Computed values

With r2SCAN, we obtain for HgBe3S3Se in R3m a CBM effective mass of 0.37 m₀.
Calculations on LaY2Cu in P4mm, No. 99 with PBEsol yield a N(E) within ~0.2 eV of EF of 1.468 states/eV per atom.
With MACE-MPA-0 (machine-learned potential), we obtain for Y6C3Se2S in C2/m, No. 12 (under an applied pressure of 3 GPa) a cell volume per atom of 19.3 Å^3/atom.
With PBEsol, we obtain for Ba2Sr2CaO5 in Cm, No. 8 (remark: doubtful) a CBM effective mass of 0.53 m₀.
Calculations on Rb2HfBr4I2 in C2/m, No. 12 with PET-MAD-S 1.6 (machine-learned potential) yield a cell volume per atom of 37.6 Å^3/atom.
Calculations on FeSi-type RhSn with AM05 yield a N(E) within ~0.2 eV of EF of 0.294 states/eV per atom.
With r2SCAN, we obtain for BeZn4S4Te in R3m, No. 160 (remark: without LO-TO splitting) a maximum zone-center phonon frequency (no LO-TO splitting) of 592 cm-1.
Calculations on BeTe in P42/mnm, No. 136 with r2SCAN (remark: without LO-TO splitting) yield a maximum zone-center phonon frequency (no LO-TO splitting) of 505 cm-1. In the lab, BeTe (F-43m) shows a highest zone-centre phonon of 461 cm⁻¹ (film, Raman scattering).
Calculations on In4P3Sb in Pmm2, No. 25 with r2SCAN (remark: doubtful: the gap is so narrow that the bands may be inverted) yield a CBM effective mass of 0.04 m₀.
Calculations on Ir2CuAl in Fm-3m, No. 225 with r²SCAN+D3(BJ) yield a cell volume per atom of 13.0 Å^3/atom.
Calculations on Ti2Pd2LiAg in Amm2, No. 38 with BEEF-vdW yield a cell volume per atom of 16.1 Å^3/atom.
With RPA@r²SCAN, we obtain for SrCaPt3Cu in R3m, No. 160 an enthalpy of mixing ΔH_mix from the R-3m end members Ca2Pt3Cu and Sr2Pt3Cu of 8.698 meV per atom.